compound	symmetry	case	theory	remark	result	measured
orthorhombic PdCs₂O₂	No. 36	-	DFT-PBEsol	-	computed smallest direct gap 0.757 eV	-
rhombohedral Ni₃Eu	No. 166	-	SevenNet-0 (machine-learned potential)	-	energy of formation -0.14 eV/atom	-
monoclinic calcium metaniobate (CaNb₂O₆)	No. 12	biaxial ε∥ = +0.5%, (001) plane	r2SCAN+D3(BJ)-ATM	-	mean electronic relative permittivity 3.959; long-wavelength refractive index (mean over directions) 1.990	CaNb2O6 (fersmite, Pbcn): refractive index = 2.08 (at 589 nm, middle principal value, natural mineral, about 6 wt% rare-earth oxides and 2 wt% TiO2)
tetragonal Ag₂NiGd₃	No. 123	-	PBEsol+DMFT	-	largest lasting moment of a d shell in the paramagnet 0.063 μB; largest instantaneous moment of a d shell 1.028 μB; mass enhancement of the quasiparticles 1.066	-
tetragonal In₆ZrSc	No. 123	-	MS2	-	computed band gap 0.00 eV	-
rhombohedral ZnMgO₂	No. 166	strained +1.8% in shear between [0001] and [112̄0]	RS-DDH	-	computed band gap 5.14 eV	Mg0.5Zn0.5O (alloy): band gap = 4.5 eV (film, metastable solid solution)
AlInSSe2	Cc	-	DFT-PBEsol	-	bulk modulus 25 GPa	-
monoclinic Ga₃N₂Sb	No. 8	-	DFT-HSE06	-	volume 16.2 Å³/atom	-
V2Ag5Au3	Amm2	-	DFT-PBEsol	doubtful: the cells may be in different spin or electronic states, so their differences needn't come from the stated change	density of states within about 0.4 eV of the Fermi level 0.681 states/eV per atom; highest zone-centre vibration of the computed cell 233.5 cm⁻¹	-
monoclinic AlIn	No. 12	-	DFT-HSE06	doubtful: it relaxed to a cell whose proportions differ from the given one's by over 8%	density of states within about 0.2 eV of the Fermi level 0.339 states/eV per atom; mean Fermi velocity 15.79 10⁵ m/s	-
orthorhombic GaInLi₂Ag₄	No. 65	at the lattice parameters of Ag₄Zn₂InGa	DFT (LDA)	-	computed band gap 0.00 eV	-
rhombohedral CdBe₃SeTe₃	No. 160	at the lattice parameters of Be₃ZnSeTe₃	DFT-r2SCAN	without LO-TO splitting	top optical phonon 570 cm-1	-
tetragonal InYO₂S	No. 99	-	SevenNet-l3i5+D3(BJ) (machine-learned potential)	-	energy of formation -2.25 eV/atom	-
tetragonal GaIn₃P₄	No. 115	-	DFT-PBEsol	without LO-TO splitting	top optical phonon 342 cm-1	-
rhombohedral Ga₃InP₄	No. 160	at the lattice parameters of InGa₃As₄	HLE17	-	computed band gap 0.62 eV	-
rhombohedral BiSnInAu₃	No. 146	-	RPA@r2SCAN	-	energy of formation -0.01 eV/atom	-
rhombohedral AlGa₂ScO₆	No. 148	-	DFT-r2SCAN	-	mean electron mass 0.42 m_e	-
AlGa	P-6m2	-	HSE03	doubtful	mean Fermi velocity 16.70 10⁵ m/s	-
AlB2N3	Cm	+2% biaxial strain in the (001) plane, other dimensions held	rev-vdW-DF2	-	energy relative to the unstrained cell 11.10 meV/atom; mean in-plane stress, positive in tension 9.931 GPa	-
tetragonal SnAg₂CaSe₄	No. 82	-	DFT-PBEsol	-	mean electron mass 0.10 m_e	-
orthorhombic Cd₃ZnSe₄	No. 38	-	Stillinger-Weber (force field)	-	highest zone-centre vibration of the computed cell 338.4 cm⁻¹; energy of mixing from CdSe and ZnSe in the P42/mnm structure 11.38 meV/atom	-
beta-mercuric sulfide	No. 216	biaxial ε∥ = +1%, (001) plane	LDA+SOC	without LO-TO splitting	top optical phonon 184 cm-1	HgS (F-43m): highest zone-centre phonon = 177 cm⁻¹ (film, optical spectra)
Mg2CdZnO4	P-4m2	-	SCAN	-	volume 12.8 Å³/atom	-
orthorhombic germanium(II) oxide (GeO)	No. 44	pressure: 2 GPa	rVV10	without LO-TO splitting	top optical phonon 534 cm-1	-